Computed values

Ge₂In₂STe₄ (Cm, monoclinic)
functional: PBE
ΔHf: -0.1 eV per atom

YSeH (P6̄m2, hexagonal), +1% biaxial strain in the (0001) plane
functional: PBE
low-frequency dielectric constant: 15

RhPtAl2 (P4/mmm), -2.25% biaxial strain in the (001) plane
functional: PET-MAD-S 1.6 (machine-learned potential)
remark: without LO-TO splitting
ω_max(Γ): 385 1/cm

CsLiTa2O6 (Fm-3m)
functional: MACE-MPA-0+D3(BJ) (machine-learned potential)
lowest optical-branch frequency at the BZ center (negative for an imaginary mode): -219.0 1/cm

Al₃AsSb₂ (I4̄m2, tetragonal)
functional: PET-MAD-S 1.6 (machine-learned potential)
C44: 42.65 GPa

ordered Ge₀.₂₅Si₀.₇₅ (R3m, rhombohedral), -1% biaxial strain in the (0001) plane
functional: LDA
lowest optical-branch frequency at the BZ center (negative for an imaginary mode): 94.26 1/cm

ordered Sc₀.₅Al₀.₅N (Pmmn, orthorhombic)
functional: PBE
volume: 10 Å³ per atom

LuCsS₂ (R3̄m, rhombohedral)
functional: revTPSS
volume: 26 Å³ per atom

ordered PbZr₀.₅Ti₀.₅O₃ (I4mm, tetragonal), +1% uniaxial strain along [100]
functional: PET-OMat-S (machine-learned potential)
volume: 14 Å³ per atom

MoTiC₂ (R3̄m, rhombohedral), at 9 GPa
functional: PBEsol
D(E) averaged from about 0.2 eV below to about 0.2 eV above EF: 0.320 states/eV per atom
mean Fermi velocity ⟨vF⟩: 5.442 10⁵ m/s

NiFeO₂ (C2/m, monoclinic), -0.75% uniaxial strain along [010]
functional: PBEsol
volume: 9 Å³ per atom

Al₂LuLaO₆ (P4/mmm, tetragonal)
functional: r2SCAN
calculated energy band gap: 3.7 eV

Fe6ZnGa (P2/m)
functional: LDA
ΔHf: 0.0 eV per atom

palladium (I4/mmm, tetragonal)
functional: GFN1-xTB (tight binding)
volume: 16 Å³ per atom
expt.: Pd (Fm-3m): volume = 14.71 Å³/atom (diffraction)

GaAlN2 (R3m)
functional: PET-OMAD-S (machine-learned potential)
G_VRH: 69.12 GPa
modulus of elasticity (Hill average): 178.5 GPa
C11: 288.2 GPa
C12: 95.03 GPa
C13: 45.00 GPa
C33: 334.7 GPa

ordered PbS₀.₅Se₀.₅ (P3m1, trigonal)
functional: PBEsol
remark: without LO-TO splitting
ω_max(Γ): 155 1/cm

Ga₅InPAs₅ (Cm, monoclinic), +3% biaxial strain in the (010) plane
functional: PBE
maximum distance from P to its first-shell neighbors: 2.616 angstrom
strain perpendicular to the (010) plane: -1.354 %

carborundum (Cm, monoclinic)
functional: MS2
remark: doubtful: it includes the strain energy of another functional's geometry
ΔHf: 0.7 eV per atom
expt.: SiC (β, cubic, F-43m): formation enthalpy = -65.3 kJ/mol (298 K)

W2MoSi6 (C222), +0.5% biaxial strain in the (100) plane
functional: PBEsol
lowest optical-branch frequency at the BZ center (negative for an imaginary mode): 154.7 1/cm

antifluorite dilithium telluride, at 2 GPa
functional: PBEsol
calculated energy band gap: 2.2 eV

AlIn₂As₂Sb (Imm2, orthorhombic), +1% uniaxial strain along [001]
functional: LDA
volume: 28 Å³ per atom

ordered Li₂TiSi₀.₅Ge₀.₅O₅ (P4̄m2, tetragonal), +2.4% biaxial strain in the (001) plane
functional: PBE
calculated energy band gap: 3.4 eV

PtZrSi (Pnma, orthorhombic)
functional: PBE
G_VRH: 101.7 GPa
modulus of elasticity (Hill average): 257.5 GPa

CuPAsI (Pmm2, orthorhombic)
functional: PBEsol
density: 6.010 g/cm³
⟨dNN⟩: 2.496 angstrom
cell parameter a: 3.399 angstrom
unit-cell edge length b: 4.279 angstrom
unit-cell parameter c: 5.630 angstrom
average Cu-site bond length (8 nearest neighbors): 2.925 angstrom